Calculated properties

When Ca2LaO6Sb (No. 7) is calculated with r2SCAN + spin-orbit coupling, the magnitude of the valence-band spin splitting is 3 meV and the energy separation of the spin-split conduction bands is 0.00 meV.
We ran r2SCAN on Sb2ScTi3 (No. 107) and found that its ε1 at 633 nm is 0.15 and its dielectric loss factor ε″ at 633 nm wavelength is 14.
When KZn4(BO3)3 (P2/c) is calculated with r2SCAN, the avg. Bader vol. (K) is 21.7 Å3, the avg. Bader vol. (Zn) is 10.7 Å3, the avg. Bader vol. (B) is 1.6 Å3 and the avg. Bader vol. (O) is 16.1 Å3.
When Cu6ZnGa (P-6m2) is calculated with r2SCAN, the calculated band gap is 0.00 eV.
When NaLi3FeH6 (R-3m) is calculated with r2SCAN, the in-plane (ab) electron effective mass is 1.0 m_e and the electron effective mass me* along the c direction is 1.1 m_e.
We ran r2SCAN on Pd5B2 (C2/c) and found that its elastic modulus c44 is 75.4 GPa, its elastic modulus c55 is 64.0 GPa, its elastic modulus c66 is 30.5 GPa, its elastic modulus c15 is 4.8 GPa, its elastic modulus c25 is 0.7 GPa and its elastic modulus c35 is -19.8 GPa.
When As2Eu3S8 (No. 167) is calculated with r2SCAN+rVV10 shifted to the HSE06 gap, the n∞ is 2.65, the high-frequency dielectric constant ε∞ is 7.00, the n at 589 nm is 1.58, the birefringence Δn at long wavelengths is 0.027, the optical anisotropy Δn (589 nm) is 0.001 and the photon energy at which the direct absorption coefficient reaches 1 μm⁻¹ is 1.63 eV.
When TaMo7 (Immm) is calculated with r2SCAN (remark: metallic, and in good metals electrons carry most of the heat), the Pugh ratio (K/G) is 2.19, the compressional wave velocity is 6.18 km/s, the vt is 3.29 km/s, the Debye-averaged speed of sound is 3.68 km/s, the θD is 436 K and the minimum phonon thermal conductivity is 1.1 W/(m K).
When Tl2Cr3O12 (Pbcn) is calculated with r2SCAN, the NN Cr–O separation is 1.56 Å and the NN Tl–O separation is 2.20 Å.
We ran r2SCAN on Ba2HO3Sc (No. 129) and found that its ΔE(VB1–VB2) is 0.00 eV.
When NiPt (No. 8) is calculated with r2SCAN + spin-orbit coupling, the magnetocrystalline anisotropy coefficient is 2.41 MJ/m³, the magnetic anisotropy ΔE is 0.40 meV per magnetic atom, the anisotropy field Ba is 11 T, the magnetic hardness parameter κ is 3.19, the BH_max limit is 59 kJ/m³ and the spin magnetization μ₀M is 0.55 T. Experiment gives Ni0.5Pt0.5 (alloy, Fm-3m) a saturation moment per atom of 0.22 μB (average moment per atom).
We ran r2SCAN on Cu2Ga4PdY (No. 166) and found that its imaginary part of the dielectric constant due to interband transitions at 0.5 eV is 79, its imaginary part of the dielectric constant due to interband transitions at 0.75 eV is 44, its imaginary part of the dielectric constant due to interband transitions at 1 eV is 21, its imaginary part of the dielectric constant due to interband transitions at 1.25 eV is 14, its imaginary part of the dielectric constant due to interband transitions at 1.5 eV is 14 and its imaginary part of the dielectric constant due to interband transitions at 2 eV is 19.
When CaReBr6 (R-3) is calculated with r2SCAN+rVV10, the CBM effective mass is 3.60 m_e.
When CuFeSb6 (No. 12) is calculated with r2SCAN, the site-resolved magnetic moment (Fe) is 0.70 μ_B.
When AlLuO3 (No. 74) is calculated with r2SCAN, the Pugh ratio (K/G) is 1.95, the compressional wave velocity is 6.51 km/s, the vt is 3.60 km/s, the Debye-averaged speed of sound is 4.01 km/s, the θD is 555 K and the minimum phonon thermal conductivity is 1.7 W/(m K).
We ran r2SCAN+rVV10 shifted to the HSE06 gap on Cs4PaSe4 (I-42m) and found that its photon energy at which the direct absorption coefficient reaches 1 μm⁻¹ is 2.80 eV, its calculated onset energy in excess of the band gap Eg is 0.23 eV, its photon energy at which the direct absorption coefficient reaches 10 μm⁻¹ is 5.12 eV, its coefficient of direct absorption for 589 nm light is 0.00 per μm and its ideal PCE at 0.5 μm absorber thickness (direct transitions only) is 1.5 %.
When AlNiY (No. 57) is calculated with r2SCAN, the bulk resistivity times mean free path along the axis where the product is largest is 20.8 ×10⁻¹⁶ Ω m².
When Al8Ir2Mo (No. 71) is calculated with r2SCAN, the Mo 4d partial density of states at the Fermi level per eV per Mo atom is 0.25, the Ir 5d partial density of states at the Fermi level per eV per Ir atom is 0.11 and the Al 3p partial density of states at the Fermi level per eV per Al atom is 0.080.
We ran r2SCAN+rVV10 on C13H14ClN (No. 4) and found that its zz component of the N electric-field-gradient tensor in its principal axis system is 2.48 ×10²¹ V/m², its N-site field-gradient asymmetry parameter is 0.15, its magnitude of the N quadrupole coupling constant is 1.23 MHz, its highest N NQR frequency is 0.967 MHz, its zz component of the Cl electric-field-gradient tensor in its principal axis system is 2.14 ×10²¹ V/m² and its Cl-site field-gradient asymmetry parameter is 0.88.
When BaC2CsO6 (No. 15) is calculated with r2SCAN, the formation energy per atom is -1.95 eV/atom.
When Mn2O12S3 (No. 148) is calculated with r2SCAN+U shifted to the HSE06 gap, the calculated onset energy in excess of the band gap Eg is 0.01 eV, the photon energy at which the direct absorption coefficient reaches 10 μm⁻¹ is 1.69 eV, the coefficient of direct absorption for 589 nm light is 0.00 per μm and the ideal PCE at 0.5 μm absorber thickness (direct transitions only) is 15.7 %.
We ran r2SCAN on HfZrTi2N4 (P2/m) and found that its ε1 at 633 nm is -11 and its dielectric loss factor ε″ at 633 nm wavelength is 3.3.
We ran r2SCAN on PPdTi (No. 189) and found that its site-resolved magnetic moment (Ti) is 0.47 μ_B.
We ran r2SCAN+rVV10 on C14H12ClIN2O3 (No. 2) and found that its N 2p electron count per atom (filled states) is 3.6, its barycentre of the filled part of the N 2p band referenced to the valence band edge Ev is -5.04 eV, its I 5p electron count per atom (filled states) is 4.9, its barycentre of the filled part of the I 5p band referenced to the valence band edge Ev is -1.66 eV, its Cl 3p electron count per atom (filled states) is 5.1 and its barycentre of the filled part of the Cl 3p band referenced to the valence band edge Ev is -3.28 eV.
When Sc3Ru3Ge2As (P-62m) is calculated with r2SCAN, the L* is 74, the colour parameter a* is 2, the CIE b* is -2 and the C*ab is 3.
When Cu7S4Tl (No. 85) is calculated with r2SCAN, the NN Cu–S separation is 2.19 Å and the NN Tl–S separation is 3.33 Å.
When Ba6Pd2N (P21/c) is calculated with r2SCAN, the net magnetic moment μ is 0.03 μB per atom.
When Au2MnPd5 (No. 55) is calculated with r2SCAN, the Mn 3d partial density of states at the Fermi level per eV per Mn atom is 0.11, the Pd 4d partial density of states at the Fermi level per eV per Pd atom is 0.64 and the Au 5d partial density of states at the Fermi level per eV per Au atom is 0.11.
When Hf2Rh3Pd3 (Pmmm) is calculated with r2SCAN (remark: metallic, and in good metals electrons carry most of the heat), the Pugh ratio (K/G) is 2.12, the compressional wave velocity is 5.11 km/s, the vt is 2.75 km/s, the Debye-averaged speed of sound is 3.07 km/s, the θD is 368 K and the minimum phonon thermal conductivity is 0.95 W/(m K).
We ran r2SCAN+rVV10 on La12S28Sn5 (No. 1) and found that its formation energy per atom is -1.88 eV/atom.
We ran r2SCAN on La2PtZn (Amm2) and found that its DOS at the Fermi level is 0.77 per eV per atom.
We ran r2SCAN on Co2PtZr2 (No. 127) and found that its ε1 at 633 nm is 0.07 and its dielectric loss factor ε″ at 633 nm wavelength is 24.